We ran GGA-PBE on the (1 0 0) face of Ag<sub>2</sub>S (#63) (4.6 Å film) and found that its E<sub>vac</sub> − E<sub>VBM</sub> is 5.7 eV. When the (11-20) face of NiPt (#166) (8.1 Å film) is calculated with GGA-PBE, the electronic DOS in a window of about ±0.2 eV centered on the Fermi energy is 1.651 states/eV per atom, the electron spin polarization in an energy window around E<sub>F</sub> is -63.87 % and the largest atomic spin magnetic moment is 0.919 μB. When the (0 0 1) face of MoO<sub>2</sub> (#227) (4.1 Å film) is calculated with LDA+U, the calculated energy gap is 0.0 eV. We ran r2SCAN+rVV10 on a 2D form of Zn<sub>3</sub>SiSe (#156) (1 layer) and found that its electronic DOS in a window of about ±0.2 eV centered on the Fermi energy is 0.165 states/eV per atom. When Nb substituting for Hf (site 1 of 2) in Hf2GeSiO8 (I-4) (1 in 4) is calculated with HSE06@PBE (remark: doubtful), the net spin magnetic moment per cell is 1 μB. When Hf<sub>3</sub>GeO<sub>8</sub> (#12) is calculated with GGA-PBE, the formation enthalpy is -2.9 eV per atom. When Na<sub>6</sub>AgAuO<sub>2</sub> (#225) is calculated with r²SCAN, the formation enthalpy is -0.8 eV per atom. When BaSeS (#9) is calculated with GGA-PBE, the volume is 32 Å³/atom. We ran GGA-PBE on a neutral V<sub>Mo</sub> center (site 1 of 2) in ordered W<sub>0.4</sub>Mo<sub>0.6</sub> (#12) (25-atom cell) and found that its electronic DOS in a window of about ±0.4 eV centered on the Fermi energy is 0.569 states/eV per atom. We ran PET-OMat-S (machine-learned potential) on the (1 0 0) face of Ga<sub>3</sub>P<sub>2</sub>As (#119) (3.9 Å film) and found that its E<sub>surf</sub> is 0.5 J m-2. We ran GGA-PBE on SnSi5Ge6 (P-4m2) and found that its formation enthalpy is 0.1 eV per atom. When BaAu<sub>2</sub> (#191) is calculated with DFT-LDA, the calculated energy gap is 0.0 eV. When luzonite-type In<sub>0.25</sub>Ga<sub>0.75</sub>P is calculated with GFN1-xTB (tight binding), the volume is 23 Å³/atom. When a Ga<sub>Al</sub> center in ordered In<sub>0.75</sub>Al<sub>0.25</sub>N (#6) (1 in 4) is calculated with r²SCAN, the lattice parameter a is 5.566 Å, the b lattice parameter is 3.427 Å, the c is 5.982 Å, the mean dopant-site bond length (CN = 4) is 2.004 Å and the change in average atomic volume is 0.571 %. We ran GGA-PBE on the (0 0 1) face of heideite (FeTi<sub>2</sub>S<sub>4</sub>) (5.3 Å film) and found that its E<sub>surf</sub> is 0.4 J m-2. We ran GGA-PBE on a neutral V<sub>Zn</sub> center (next to 4 Se) in Zn<sub>3</sub>SSe<sub>2</sub> (#186) (36-atom cell, from the pure elements) and found that its formation energy is 3.2 eV. We ran MACE-MPA-0+D3(BJ) (machine-learned potential) on a 2D form of ordered SnSe<sub>0.5</sub>S<sub>1.5</sub> (#164) (1 layer) and found that its cleavage energy is 0.4 J m-2. When the (1 0 0) face of Cu2Sb-type MnAlGe (5.8 Å film) is calculated with GGA-PBEsol, the mean nearest-neighbour distance is 2.483 Å, the distance between the top and bottom atomic planes of the slab is 4.143 Å and the separation of the closest pair of atoms is 2.438 Å. We ran PBE+D3 on the (0001) surface of alpha-quartz SiO2 (P3221) (18.4 Å film) and found that its E<sub>vac</sub> − E<sub>CBM</sub> is 4.7 eV. Measurements on SiO2 (amorphous) find an electron affinity of 0.9 eV (300 K, approximate). When the (1 0 0) face of ordered W<sub>0.5</sub>Mo<sub>0.5</sub> (#65) (4.8 Å film) is calculated with EAM (force field), the E<sub>surf</sub> is 2.8 J m-2. We ran r2SCAN+D3(BJ) on beta-ZrNCl and found that its volume is 17 Å³/atom. As measured, ZrNCl (R-3m) has a volume of 17.29 Å³/atom (diffraction). When the (1 0 0) face of Nb<sub>3</sub>B<sub>2</sub> (#127) (9.3 Å film) is calculated with r2SCAN+rVV10, the calculated energy gap is 0.0 eV. Experiment gives bulk Nb3B2 (P4/mbm) a band gap of 0 eV (metallic, no gap). We ran r²SCAN on a Bi<sub>Ge</sub> center in ordered Ge<sub>0.125</sub>Si<sub>0.875</sub> (#6) (1 in 4) and found that its lattice parameter a is 6.394 Å, its b lattice parameter is 3.871 Å, its c is 6.731 Å, its mean dopant-site bond length (CN = 4) is 2.652 Å and its change in average atomic volume is 2.134 %. We ran HSE on the (010) surface of MgZnO2 (C2/m) (6.0 Å film) and found that its calculated minimum direct band gap is 2.573 eV. Experiment gives MgZnO2 (alloy, P63mc) a band gap of 4.5 eV (film). We ran r²SCAN on the (1 0 0) face of Hf<sub>3</sub>ZrTi<sub>2</sub>N<sub>6</sub> (#12) (14.1 Å film) and found that its E<sub>surf</sub> is 3.0 J m-2. When ordered Ge<sub>0.75</sub>Si<sub>0.25</sub> (#187) is calculated with r²SCAN, the lattice parameter a is 3.951 Å and the c is 13.04 Å. We ran GGA-PBE on HfSi (P63/mmc) and found that its electronic DOS in a window of about ±0.2 eV centered on the Fermi energy is 0.330 states/eV per atom. When the (0001) face of trigonal Te (#154) (17.9 Å film) is calculated with GGA-PBE, the E<sub>surf</sub> is 0.4 J m-2. We ran PBEsol+D3 on Si substituting for In (site 2 of 3) in In3Al2AsSb4 (Cm) (1 in 9) (remark: doubtful: it includes the strain energy of another functional's geometry) and found that its energy of substitution is 0.9 eV. When KTaO<sub>3</sub> (#221) is calculated with GGA-PBEsol, the volume is 13 Å³/atom. In experiments on it, the volume is 12.69 Å³/atom (298 K, diffraction). When a 2D form of ordered Sb<sub>2</sub>Se<sub>1.5</sub>S<sub>1.5</sub> is calculated with r²SCAN (remark: doubtful: it includes the strain energy of another functional's geometry), the formation enthalpy is -0.2 eV per atom. When ordered Hg<sub>0.5</sub>Zn<sub>0.5</sub>S (#186) is calculated with Stillinger-Weber (force field), the volume is 22 Å³/atom.